Within DFT-r2SCAN, cobalt replacing gallium (Co_Ga) in a sheet of InGaSTe (1 in 9) (remark: doubtful: the moment doesn't fit the electron count, so bands are partly filled on this k-mesh) is found to have a calculated maximum gap around the Fermi energy of 0.537 eV and a calculated energy gap between occupied and unoccupied states of 0.000 eV.
Within PBEsol+DMFT, monoclinic Ni6Mn5Fe (space group C2/m) is found to have a long-time d-shell moment in the paramagnet (maximum over sites) of 2.556 Bohr magnetons and a max. instantaneous d moment of 3.027 Bohr magnetons.
tetragonal Ni8Ge (space group I4/mmm) was studied in DFT-r2SCAN, where its cell length a equals 7.404 Å and its c-axis length equals 3.528 Å.
Within DFT-HSE06, tetragonal Mg4ZnIn5 (101) (space group P4/mmm) (9.4 Å film) is found to have a work function of 3.9 eV.
tetragonal Ba2HfSe4 (100) (space group I4/mmm) (5.1 Å film) was studied in DFT-PBEsol, where its calculated E_g equals 1.6 eV.
Measurements on PuSb (Fm-3m) find an ordered moment of 0.75 μB (single crystal, for Pu, neutron diffraction). PuSb (space group Fm-3m) was studied in DFT-r2SCAN, where its density of states within about 0.2 eV of the Fermi energy equals 2.570 states/eV per atom, its average v_F equals 1.070 10⁵ m/s, its electron spin polarization in an energy window around E_F equals 96.43 % and its highest spin magnetic moment among all atomic sites equals 4.981 Bohr magnetons.
Within r²SCAN+D4, a neutral vacant sulfur site (Va_S) (3-fold site) in trigonal Bi4As2S3 (space group P-3m1) (36-atom cell, from the pure elements) is found to have an energy of formation of 1.8 eV.
Within OFR2, indium replacing magnesium (In_Mg) in cubic MgZrPtPd (space group F-43m) (1 in 8) (remark: doubtful: it includes the strain energy of another functional's geometry) is found to have a substitution energy E_sub of 0.1 eV.
Within DFT-r2SCAN, triclinic Zr2Cu2P3 (space group P-1) is found to have a density of states within about 0.4 eV of the Fermi energy of 0.342 states/eV per atom.
Within vdW-DF-cx, a neutral vacant vanadium site (Va_V) in trigonal SrGeV2O8 (space group P-3) (36-atom cell) is found to have a total spin moment m_s of the cell of 1 Bohr magnetons and a highest spin magnetic moment among all atomic sites of 0.475 Bohr magnetons.
Platinum on a lattice site (Pt_V) in body-centered cubic vanadium (3.12% Pt) was studied in DFT-PBEsol, where its density of states within about 0.4 eV of the Fermi energy equals 1.448 states/eV per atom.
Rhodium on a lattice site (Rh_Co) in cubic cobalt (Co) (space group Fm-3m) (1 in 27) was studied in DFT-r2SCAN, where its density of states within about 0.4 eV of the Fermi energy equals 0.780 states/eV per atom, its electron spin polarization in an energy window around E_F equals -62.74 %, its total spin moment m_s of the cell equals 48.15 Bohr magnetons and its highest spin magnetic moment among all atomic sites equals 1.871 Bohr magnetons.